Calculated properties

1. monoclinic Cu$_{2}$GeS$_{3}$: optB88-vdW longitudinal acoustic velocity (v$_{L}$) 5.16 km s⁻¹, shear wave velocity 2.70 km s⁻¹, Debye characteristic temperature 334 K; vs expt.: longitudinal speed of sound 5.66 km/s (298 K, ultrasonic), Debye temperature 254 K (300 K)
2. H-phase CSTi$_{2}$: vdW-DF3-opt2 longitudinal acoustic velocity (v$_{L}$) 8.93 km s⁻¹, shear wave velocity 5.45 km s⁻¹, Debye characteristic temperature 774 K; vs expt.: longitudinal speed of sound 8.2 km/s (hexagonal 211 MAX phase, ceramic, 300 K, ultrasonic echo-pulse), transverse speed of sound 5248 m/s (polycrystal), Debye temperature 765 K (hexagonal 211 MAX phase, ceramic, calorimetric, specific heat)
3. hexagonal close-packed Tm: RPBE longitudinal acoustic velocity (v$_{L}$) 3.02 km s⁻¹, shear wave velocity 1.80 km s⁻¹, Debye characteristic temperature 188 K; vs expt.: longitudinal speed of sound 3.02 km/s, transverse speed of sound 1.77 km/s, Debye temperature 200 K
4. C40 VSi2 (P6422): r²SCAN+D4 longitudinal acoustic velocity (v$_{L}$) 9.32 km s⁻¹, shear wave velocity 5.90 km s⁻¹, Debye characteristic temperature 835 K; vs expt.: longitudinal speed of sound 8.757 km/s (ultrasonic), transverse speed of sound 5.54 km/s (by ultrasonic measurement), Debye temperature 665 K (calorimetric, low-temperature specific heat)
5. yttrium aluminum garnet (Al$_{5}$O$_{12}$Y$_{3}$): BEEF-vdW longitudinal acoustic velocity (v$_{L}$) 8.33 km s⁻¹, shear wave velocity 4.86 km s⁻¹, Debye characteristic temperature 717 K; vs expt.: longitudinal speed of sound 8.6 km/s (Voigt-Reuss-Hill average of measured elastic constants), transverse speed of sound 4.94 km/s (garnet, 298 K, zero-pressure intercept of fit to high-pressure data, sideband fluorescence), Debye temperature 741 K (from elastic constants)
6. pyrite-type PtSb2 (Pa-3): r²SCAN+D4 longitudinal acoustic velocity (v$_{L}$) 4.52 km s⁻¹, shear wave velocity 2.60 km s⁻¹, Debye characteristic temperature 302 K; vs expt.: Debye temperature 325 K (single crystal, 300 K, calorimetric, approximate, n-type, n = 2.26e18 cm-3 at 77 K, heat capacity)
7. Er3Al5O12 (Ia-3d): rev-vdW-DF2 longitudinal acoustic velocity (v$_{L}$) 7.17 km s⁻¹, shear wave velocity 4.13 km s⁻¹, Debye characteristic temperature 619 K; vs expt.: Debye temperature 630 K
8. sapphire (Al$_{2}$O$_{3}$): GGA-PBEsol longitudinal acoustic velocity (v$_{L}$) 10.6 km s⁻¹, shear wave velocity 6.22 km s⁻¹, Debye characteristic temperature 1002 K; vs expt.: longitudinal speed of sound 10.85 km/s (α-corundum structure, polycrystal, bulk density 3.972 g/cm3), transverse speed of sound 6.42 km/s (sapphire), Debye temperature 1035 K (α-Al2O3 (trigonal), single crystal, 300 K, from elastic constants, from Hill average moduli, resonance)